DFT results

Q: What does rev-vdW-DF2 give for rhombohedral ZrSnPtSe6 [R3] ((0001) in-plane biaxial strain of +1.6%)?
A: The lattice constant a is 6.620 angstrom, the c-axis lattice parameter is 17.86 angstrom, the density is 6.460 g/cm^3, the mean distance to the closest neighbouring atom is 2.593 angstrom, the smallest first-neighbour distance of tin is 2.739 angstrom and the maximum first-shell bond length around tin is 2.768 angstrom.

Q: What does DFT-PBE give for rhombohedral ZnSnO3 [R3c] ((0001) in-plane biaxial strain of +2%) (remark: doubtful)?
A: The directionally averaged hole effective mass (harmonic mean) is 2.762 m0.

Task: estimate the DFT-PBE result for tetragonal PbSc2SnO6 [P4/mmm].
Answer: density 6.217 g/cm^3, mean distance to the closest neighbouring atom 2.194 angstrom, lattice constant a 4.088 angstrom, c-axis lattice parameter 8.181 angstrom and mean distance between the scandium site and the 6 closest atoms 2.053 angstrom

Task: estimate the DFT-PBE result for rhombohedral Hf3Zr2C2N3 [R3m] ((0001) in-plane biaxial strain of -0.8%).
Answer: mean atomic volume 12.1 Å^3/atom

Task: estimate the DFT (LDA) result for cubic MnGa4 [Im-3m].
Answer: highest spin moment of any atom 0.831 μ_B
As measured, it has an ordered moment of 0.8 μB (cubic PtHg4 type, for Mn, 1.5 K, neutron powder diffraction).

Q: What does revPBE give for RuAg [P-6m2]?
A: The density of electronic states g(E) within roughly 0.2 eV on either side of the Fermi level is 1.099 states/eV per atom, the degree of spin polarisation around E_F is 4.59 % and the highest spin moment of any atom is 1.078 μ_B.

Task: estimate the DFT-PBE result for monoclinic ZrPtPd2Ge2 [P2/m].
Answer: lattice constant a 6.235 angstrom, cell length b 4.041 angstrom, c-axis lattice parameter 8.470 angstrom, density 10.64 g/cm^3, mean distance to the closest neighbouring atom 2.644 angstrom and interaxial angle β in the conventional cell 109.6 degrees

Task: estimate the r2SCAN+D3(BJ) result for trigonal ZrSnSSe3 [P3m1] ((0001) in-plane biaxial strain of -2.4%).
Answer: out-of-plane strain normal to (0001) 1.325 %

Task: estimate the HSE06@PBE result for Al2Ga2PAs3 [Pm].
Answer: calculated bandgap 1.96 eV

Q: What does DFT (LDA) give for ScGaN2 [P4/mmm] (on the lattice of ScAlN2)?
A: The B_0 is 280 GPa.

Q: What does Stillinger-Weber (force field) give for monoclinic Cd4SSeTe2 [Pm] (remark: without LO-TO splitting)?
A: The ω_max(Γ) is 339 cm⁻¹.

Q: What does DFT-PBEsol give for a 2D sheet of CuF2 (constrained to the AgF2 lattice)?
A: The net magnetization is 0.31 μB/atom.